tetragonal Si₂Sr(110) surface (thickness t = 6.2 Å) was studied in PBEsol+D3, where its DOS within ~0.2 eV of E_F equals 0.366 states/eV per atom.
orthorhombic AlSiTi [Fdd2] was studied in SCAN, where its computed band-gap energy equals 0.00 eV.
Within DFT (LDA), rutile O₂V [P4₂/mnm] is found to have a cell volume per atom of 9.3 A^3/atom. When it is measured, the volume is 9.77 Å³/atom (diffraction).
cubic Pb₄S₃Te [Pm3̄m] was studied in PW91 (remark: doubtful: it includes the strain energy of another functional's geometry), where its energy of mixing ΔE_mix (reference states: PbS and PbTe, both in space group Fm3̄m) equals 70.05 meV per atom.
Within DFT-HSE06, the (001) surface of BaCeO3 [Pnma] (12.4 Å film) is found to have an E_vac − E_VBM of 6.09 eV.
cubic CoFe [Pm3̄m] was studied in DFT-PBEsol, where its magnetic moment equals 2.21 μB/atom. Experimentally, CoFe (Pm-3m) has a saturation moment per atom of 2.4 μB (nearly complete atomic order).
Within DFT-HSE06, a (111)-oriented film of H₂Sr (thickness ~10 Å, Br replacing the outermost H atoms) is found to have a computed band-gap energy of 3.00 eV.
A two-dimensional structure of rhombohedral BiSbSnTe₄ [R3m] (thickness 1 layer) was studied in MS2 (remark: doubtful), where its E_vac − E_CBM equals 4.31 eV.
Within DFT-PBE, a neutral Cu vacancy (12-fold site) in AgCu4Al5 [C2/m] (30-atom cell) is found to have a DOS within ~0.4 eV of E_F of 0.224 states/eV per atom.
Ga6P5As [Pm] was studied in HSE06@PBE, where its computed width of the largest electronic gap close to E_F equals 2.107 eV and its computed E_LUMO − E_HOMO equals 2.107 eV.
AlSb(110) surface (thickness t = 19.5 Å) was studied in DFT-r2SCAN, where its E_vac − E_VBM equals 5.06 eV. As measured, it has an ionisation energy of 5.22 eV ((110) face).
tetragonal Br₂CdCl₄Cs₂Pb [P4/mmm] was studied in DFT-PBE, where its directional harmonic mean hole mass ⟨1/m_h*⟩⁻¹ equals 0.370 m_e.
Within DFT-PBE, the neutral V_{Te} defect (3-fold site) in a sheet of SSb₂SeTe (cell size N_atoms = 20) (remark: doubtful) is found to have an E_vac − E_VBM of 5.10 eV.
Within DFT-r2SCAN, NiAl3 [R-3m] is found to have a DOS within ~0.4 eV of E_F of 0.312 states/eV per atom.
Within PET-MAD-S 1.6 (machine-learned potential), trigonal N₅Nb₂TaV₂ [P3m1] is found to have a stiffness matrix element C44 of 215.4 GPa and a VRH Poisson's ratio of 0.178.
Within DFT-PBE, tetragonal HfO₂ [P4₂/nmc] is found to have a length of lattice vector a of 3.589 Å and a lattice parameter c of 5.229 Å.